Crystal, Space group, Case, Theory, Remark, Result, experiment
MnVP2, #31, -3% uniaxial deformation along [100], AM05, -, volume 11.8 Å^3/atom, -
CdFe4O7, #15, -, r2SCAN meta-GGA, -, maximum local spin moment 3.960 μB, -
Li2La2Ti3O10, I4/mmm, at 12 GPa, PET-OMAD-S (machine-learned potential), -, volume 10.4 Å^3/atom, -
cubic perovskite LaAlO3, -, -, GGA-PBE, -, bulk modulus K 193 GPa, LaAlO3 (R-3c): bulk modulus = 195.8 GPa (average of Carpenter et al.'s measured elastic constants)
zinc-blende AlP, F-43m, +2.25% biaxial strain in the (001) plane, GFN1-xTB (tight binding), -, volume 22.0 Å^3/atom, -
CoNiGeSi, #4, -1% (001) biaxial strain, PET-OMat-S (machine-learned potential), -, strain energy per atom 1.722 meV/atom; ⟨σ∥⟩ (tension positive) -2.319 GPa, -
Ba3SnTi2O9, #65, -, GGA-PBEsol, without LO-TO splitting, highest Γ-point phonon frequency 722 cm^-1, -
defect chalcopyrite CdGa2Te4, -, +3.6% (001) biaxial strain, GGA-PBEsol, -, strain along the (001) plane normal -4.063 %, -
LiPtGa2, #225, -, GGA-PBEsol, doubtful, density 9.967 g cm⁻³, -
KMgAs, #129, -, HSE06@PBE, -, calculated band-gap energy 1.78 eV, -
orthorhombic La2Ti2O7, #36, +1% (001) biaxial strain, GGA-PBEsol, -, average electron effective mass 1.31 m₀, -
Mg2Sn2Se3S, #139, at 1 GPa, DFT-LDA, doubtful, DOS near EF (about ±0.2 eV) 0.079 states/eV per atom, -
B3 AlAs, -, +1.6% (110) biaxial strain, RPBE, -, average electron effective mass 0.10 m₀, unstrained AlAs (F-43m): electron mass = 0.71 m_e (low temperature)
CoFeN2, #115, "+2.4% equibiaxial strain in (001), other strain components zero", GGA-PBE, -, DOS near EF (about ±0.2 eV) 0.682 states/eV per atom; mean Fermi velocity ⟨vF⟩ 3.198 10⁵ m/s; strain energy per atom 18.34 meV/atom; ⟨σ∥⟩ (tension positive) 11.87 GPa, -
Al2NP, #156, -, GGA-PBE, without LO-TO splitting, highest Γ-point phonon frequency 628 cm^-1, -
YAlSi2O7, C2, -, MACE-MPA-0 (machine-learned potential), -, bulk modulus K 155 GPa, -
4H-ZnS, #186, -, PET-OMAD-S (machine-learned potential), -, volume 19.2 Å^3/atom, "volume = 19.81 Å³/atom (4-layer polytype, diffraction)"
wurtzite HgTe, -, initial space group Cmc21, B3LYP, -, calculated band-gap energy 0.50 eV, HgTe (F-43m): band gap = 0.0 eV (300 K)
In2O3, #152, -, PW91, -, average electron effective mass 0.13 m₀, "In2O3 (cubic, Ia-3): electron mass = 0.3 m_e"
Pd2TeSe, #187, -, PET-MAD-S 1.6 (machine-learned potential), -, volume 24.4 Å^3/atom, -
CdNiTiTe4, -, "sheet, +1% biaxial strain in its plane", GGA-PBE, -, DOS near EF (about ±0.2 eV) 0.837 states/eV per atom; DOS spin polarization near EF -1.50 %; maximum local spin moment 0.172 μB; strain energy per atom 0.890 meV/atom; mean normal membrane stress (tension positive) 0.924 N/m, -
δ′-NbN, #194, -, GGA-PBEsol, -, elastic stiffness coefficient c13 163.9 GPa; elastic stiffness coefficient c33 809.7 GPa; elastic stiffness coefficient c44 276.3 GPa; Poisson's ratio (Voigt–Reuss–Hill average) 0.258; longitudinal wave velocity of the polycrystalline aggregate 8.382 km/s; vt (polycrystal) 4.787 km/s, "NbN (hexagonal epsilon-NbN, P63/mmc): Poisson's ratio = 0.272 (ceramic, 300 K, ultrasonic interferometry), longitudinal speed of sound = 8.77 km/s (ceramic, 300 K, ultrasonic interferometry), transverse speed of sound = 4.91 km/s (ceramic, 300 K, ultrasonic interferometry)"
Ni3Au, #44, +1.5% (010) biaxial strain, GGA-PBEsol, -, maximum distance from Au to its first-shell neighbors 2.707 Å; strain along the (010) plane normal -1.246 %, -
InAl, R-3m, at 8 GPa, GGA-PBEsol, -, DOS near EF (about ±0.2 eV) 0.399 states/eV per atom; mean Fermi velocity ⟨vF⟩ 14.28 10⁵ m/s, -